Calculated properties

rev-vdW-DF2 predicts that CaZnAsI [R-3m] has a calculated band gap of 0.54 eV.
HSE06 predicts that Li3TaNb2Co3Al3 [Imm2] (Imm2 order with 100% unlike pairs) has a calculated band gap of 1.12 eV.
PBEsol gives YB6 (yttrium hexaboride) [Pm-3m] a calculated band gap of 0.00 eV.
HISS+SOC predicts that AuCoO2 [P63/mmc] (-2.25% [0001] uniaxial strain) has a calculated band gap of 1.66 eV.
LDA gives Al2Bi2Se5 [P-3m1] (on the lattice of In2Bi2Se5) a calculated band gap of 0.00 eV.
HSE06+D3(BJ) gives gamma-nitrogen a calculated band gap of 8.77 eV. As measured, N2 (Pa-3) has an optical gap of 8.5 eV (film, 6 K, VUV absorption).
PBEsol gives La4SiGe3 [Cm] a calculated band gap of 0.00 eV.
HSE06 gives CdPb4S5 [I4/mmm] (+1% [100] uniaxial strain) a calculated band gap of 1.19 eV.
N12 gives Ni6CuGe [P-6m2] (+3% [1-100] uniaxial strain) a calculated band gap of 0.00 eV.
r2SCAN gives Ca3RhCu [P21/m] (-0.8% (100) biaxial strain) a calculated band gap of 0.00 eV.
HSE06 predicts that K6GaBAs4 [C2] has a calculated band gap of 1.70 eV.
r2SCAN+D3(BJ) predicts that KAs4N3O6 [P6/mmm] has a calculated band gap of 3.42 eV.